DFT results

r²SCAN gives ordered Sr1.5Ca1.5Ru2O7 in P1, triclinic a bulk modulus of 162 GPa.
r²SCAN predicts that the B2Ir5Sc2Si(311) surface in P4/mbm, tetragonal has a surface energy of 2.02 J/m2.
r²SCAN gives the (010) surface of Ca3Ag2Ga9 in Pmmn a surface energy of 0.87 J/m2.
HSE06 gives magnesium titanium nitride (MgTiN2) in R32, rhombohedral a calculated least direct gap of 1.48 eV.
r²SCAN+U gives ordered W0.125Mo0.875P2O7 in P-1, triclinic a volume of 13.0 Å³/atom.
r²SCAN gives lanthanum zinc oxide (La2ZnO4) in P4_2/ncm, tetragonal a net magnetic moment of 0.00 μB/atom.
r²SCAN+rVV10 predicts that the (11-20) surface of Cs4SrBr6 in R-3c has a surface energy of 0.19 J/m2.
r²SCAN predicts that the (010) facet of copper cadmium gallium sulfide (CuCdGaS3) in Cm, monoclinic (remark: on (010), next to Ga and S) has a barrier to splitting adsorbed H2 in r2SCAN of 0.82 eV, a barrier to splitting gaseous H2 in r2SCAN of 0.756 eV, an energy of H2's fragments side by side in r2SCAN of 0.06 eV and a transition-state energy for splitting H2 in r2SCAN of 0.76 eV.
r²SCAN+D4 predicts that NbTe5 in P21/m has a formation energy of -0.27 eV/atom.
r²SCAN predicts that sodium palladium silicide (NaPd3Si2) in Imm2, orthorhombic has a bulk modulus of 115 GPa.
PBE0 gives Ag3Ca3F18La2Rh in P1, triclinic a net magnetic moment of 0.00 μB/atom.
HSE06 predicts that SrP2 in P21/c has a calculated band gap of 1.44 eV. When it is measured, the band gap is 1.3 eV (UV-vis spectroscopy).
r²SCAN predicts that the (10-2) facet of calcium platinum silicide (Ca2PtSi) in P2_1/m, monoclinic has a surface energy of 0.81 J/m2.
r²SCAN predicts that chalcopyrite Ga0.5Al0.5P has a static permittivity that screens a point charge of 10.4.
r²SCAN+rVV10 gives iron indium tin selenide (FeIn31Sn16Se16) in P2, monoclinic a largest atomic moment of 3.01 μB and a magnetisation of 0.02 T.
HSE06 predicts that Al2Ge2O7 in C2/c has a calculated band gap of 5.56 eV.